Calculated properties

compound	symmetry	system	theory	remark	result	experiment
boric oxide (B2O3)	Imm2	-	r2SCAN	-	volume 7.4 Å³ per atom	B2O3 (P3121): volume 9.05 Å³/atom (diffraction)
Sr2NiO3	Immm	-	r²SCAN+U	-	net magnetic moment 0.00 μB per atom	-
Mo3Si4As4Se2S6	Cm	-	r2SCAN	-	static dielectric constant 10.9	-
RhPS	R3	-	HSE06	-	calculated least direct gap 2.53 eV; calculated band gap with spin-orbit coupling 2.27 eV	-
Sb2Te	P-3m1	-	r²SCAN+rVV10	-	spin polarisation of the current, negative for the minority spin 0.00 %; root-mean-square Fermi velocity 13.77 10⁵ m/s; lowest plasma frequency of any direction 8.80 eV; resistivity times mean free path 8.6 10⁻¹⁶ Ω m²; resistivity times mean free path, along the best axis 7.9 10⁻¹⁶ Ω m²; resistivity times mean free path, along the worst axis 8.9 10⁻¹⁶ Ω m²	-
SiO4S	Pnma	-	r²SCAN+rVV10	-	density 2.54 g/cm³; energy above competing phases 104 meV/atom; cohesive energy 5.15 eV/atom	-
B2OS2	P-3m1	-	rev-vdW-DF2	-	formation energy -1.11 eV per atom	-
Ni2SmB2C	I4/mmm	-	r2SCAN	-	density 7.56 g/cm³; energy above competing phases -37 meV/atom; states at Fermi level 0.41 per eV per atom	-
Ag2CdSnSe4 (silver cadmium tin selenide)	I-4	temperature: 300, bands: hse06, carriers: holes, doping: 19	phonons at Γ and the response to a field (r²SCAN)	-	static permittivity, as AMSET was given it 12.1; polar phonon's effective energy 20 meV	-
TmHO	P-43m	-	r2SCAN	-	density 8.49 g/cm³; energy above competing phases 48 meV/atom	-
TiMoSi4 (titanium molybdenum silicide)	P4/mmm	-	r2SCAN	the magnetic order is undecided	net magnetic moment 0.00 μB per atom	-
Y2PaRu2	Immm	-	r2SCAN	-	density 8.86 g/cm³; cohesive energy 5.99 eV/atom; states at Fermi level 1.011 per eV per atom	-
NbMo2Tc3 intermetallic	P-3m1	(01-11) slab	r²SCAN+rVV10	-	surface energy 3.24 J/m²	-
Si3B4O12	C2	-	HSE06	-	calculated band gap 7.68 eV	-
Li4ScZn12Al12	I-43m	-	r2SCAN	-	shear modulus 48 GPa; Young's modulus 119 GPa	-
Nb3ZnH (niobium zinc hydride)	P42/mmc	-	r2SCAN	-	formation energy -0.07 eV per atom	-